DFT results

rVV10 predicts that Al₂NP in R3m ((0001) in-plane biaxial strain of +3%) has an E_strain of 18.63 meV atom⁻¹ and a mean biaxial stress (tension positive) of 6.106 GPa.

DFT (PBE) gives B2 NiMn in Pm-3m (at 8 GPa) a V/N of 12 Å³ per atom. Measurements on NiMn (Pm-3m) at ambient pressure find a volume of 13.23 Å³/atom (diffraction).

MACE-MPA-0 (machine-learned potential) predicts that Pd₂Au₂In₃Sn in Amm2 (uniaxial strain ε = +1.2% along [001]) has a V/N of 21 Å³ per atom.

HSE06@PBE predicts that Hf4SO7 in P1 (-1% uniaxial strain along [010]) has a calculated energy gap of 4.8 eV.

PET-OMat-S+D3(BJ) (machine-learned potential) predicts that HfTiO₄ in P4̄2₁m ((110) in-plane biaxial strain of -1.6%) has an E_strain of 10.97 meV atom⁻¹ and a mean biaxial stress (tension positive) of -9.917 GPa.

optB88-vdW predicts that PdTe2 in P-3m1 has a DOS near EF (about ±0.2 eV) of 0.534 states/eV per atom.

DFT (PBEsol) predicts that Pt3Ta2Se8 in Pbam (-3% biaxial strain in the (001) plane, other dimensions held) has an average nearest-neighbour interatomic distance of 2.467 angstrom, a shortest Pt–neighbor distance in the first coordination shell of 2.407 angstrom and a longest Pt–neighbour distance in the first coordination sphere of 2.868 angstrom.

SCAN gives RuPt₂Ni in P4/mmm (-3.6% [110] uniaxial strain, lateral dimensions fixed) a DOS near EF (about ±0.2 eV) of 1.270 states/eV per atom, an E_strain of 33.49 meV atom⁻¹ and a uniaxial stress (tension positive) of -23.66 GPa.